orthorhombic tridymite (SiO2) [C2221, no. 20], (110) face, film 13.2 angstroms in thickness / PBE+D3 / ionization potential (IP) 6.45 eV; vs observed: SiO2 (amorphous): ionisation energy 9.4 eV
rhombohedral MoS2, 2D slab, 4-layer-thick film / rev-vdW-DF2 (remark: doubtful) / ionization potential (IP) 5.27 eV; vs observed: MoS2 (2H monolayer, P63/mmc): ionisation energy 6.02 eV (monolayer, UPS)
wurtzite ZnTe [P63mc], (10-10) surface, 11.1 Å film / PBEsol / ionization potential (IP) 5.17 eV; vs observed: ZnTe (cubic): ionisation energy 5.76 eV (298 K, photoelectric threshold)
B1 BaTe, (110) face, film 12.5 angstroms in thickness / r2SCAN+rVV10 / ionization potential (IP) 4.03 eV; vs observed: BaTe (cubic, Fm-3m): ionisation energy 4.8 eV (298 K, photoelectric threshold)